GeN$_{8}$Sc$_{6}$Zn (space group P-42m) | PET-OMAD-S (machine-learned potential) | polycrystalline shear modulus in the Voigt-Reuss-Hill approximation 45.00 GPa | Young's modulus E in the Hill approximation 122.2 GPa | elastic constant C$_{11}$ 185.7 GPa | elastic constant C$_{12}$ 123.5 GPa | elastic constant C$_{13}$ 124.4 GPa | elastic constant C$_{33}$ 179.1 GPa
Re3MoSe2Te6 (space group P3m1) | HSE06 | theoretical VBM–CBM gap 0.00 eV
As$_{4}$B$_{4}$GaSb (space group I-4) | PET-OMAD-S (machine-learned potential) | polycrystalline shear modulus in the Voigt-Reuss-Hill approximation 80.73 GPa | Young's modulus E in the Hill approximation 194.8 GPa | elastic constant C$_{11}$ 204.7 GPa | elastic constant C$_{12}$ 55.30 GPa | elastic constant C$_{13}$ 70.61 GPa | elastic constant C$_{33}$ 194.2 GPa
Al$_{3}$InP$_{3}$Sb (space group Pmm2) | PBEsol | softest optical mode frequency at q = 0 (negative if unstable) 60.93 cm-1
SrPt4Ag (space group F-43m) | PET-OMAD-S (machine-learned potential) | incompressibility 152 GPa
BiInS$_{2}$ (space group R3m) | PBEsol | theoretical VBM–CBM gap 0.43 eV
Cl$_{3}$FRbSb (space group P1) | HSE06 | volume 33.2 A^3/atom
As$_{2}$Cs$_{3}$Ga$_{3}$H$_{3}$Sb (space group R3) | PET-MAD-S 1.6 (machine-learned potential) | incompressibility 32 GPa
Ta3AlC2 (space group P63/mmc), at 4 GPa | SCAN | N(E) within ~0.4 eV of E$_{F}$ 0.167 states/eV per atom
CrTa$_{3}$ (space group P4/mmm) | LDA (VWN) | N(E) within ~0.2 eV of E$_{F}$ 1.307 states/eV per atom | average band velocity magnitude at E$_{F}$ 4.583 10⁵ m/s
barium bismuth oxyborate (BaBiBO$_{4}$) (space group C2/m) | r²SCAN+D3(BJ)-ATM | volume 15.4 A^3/atom
CdMg$_{2}$O$_{4}$Zn (space group P-4m2), uniaxial strain ε = -0.5% along [001] | HSE06 | theoretical direct band gap 2.932 eV
Rb2Au6SiGe (space group R3m) | SG4 | heat of formation -0.15 eV per atom
CuIn$_{3}$La$_{4}$ (space group Pmm2), uniaxial strain ε = -1% along [010] | HISS+SOC | volume 31.3 A^3/atom
V2CdCl6 (space group C2/m) | r²SCAN+D3(BJ) (remark: not the ground state) | softest optical mode frequency at q = 0 (negative if unstable) 50.35 cm-1
Rh3As2 (space group P-4m2) | HSE06 | volume 15.1 A^3/atom
AgAl$_{4}$Au$_{4}$Sr$_{2}$Zn (space group C2/m), pressure: 1 GPa | r2SCAN | a 16.71 Å | b 4.388 Å | unit cell dimension c 7.598 Å | D$_{calc}$ 8.319 g cm⁻³ | mean nearest-neighbor separation 2.717 Å | shortest Al–neighbor distance in the first coordination shell 2.529 Å
β-tellurium trioxide | HSE06 | volume 11.5 A^3/atom; vs observed: volume 11.35 Å³/atom (diffraction)
KO$_{3}$Zr (space group C2/m) | HSE06 | volume 14.5 A^3/atom
MoV$_{4}$Zr (space group F-43m) | optB88-vdW (remark: doubtful: the average over energy may be far from the value at the Fermi level itself, and can even change the other way) | N(E) within ~0.2 eV of E$_{F}$ 1.449 states/eV per atom
BaSb (space group P-6m2) | r2SCAN | volume 43.7 A^3/atom
As$_{2}$In$_{5}$P$_{3}$ (space group Cm), pressure: 2 GPa | HSE06 | theoretical VBM–CBM gap 1.17 eV; vs observed: As2In5P3 (alloy, F-43m): band gap 0.93 eV (film, 4 K, photoluminescence)
In2Ga2S3Se (space group R3m), +2% biaxial strain in the (0001) plane | r²SCAN+D3(BJ) | softest optical mode frequency at q = 0 (negative if unstable) 21.41 cm-1
Ag$_{4}$GeO$_{6}$Si (space group Cm) | BLYP | N(E) within ~0.4 eV of E$_{F}$ 0.289 states/eV per atom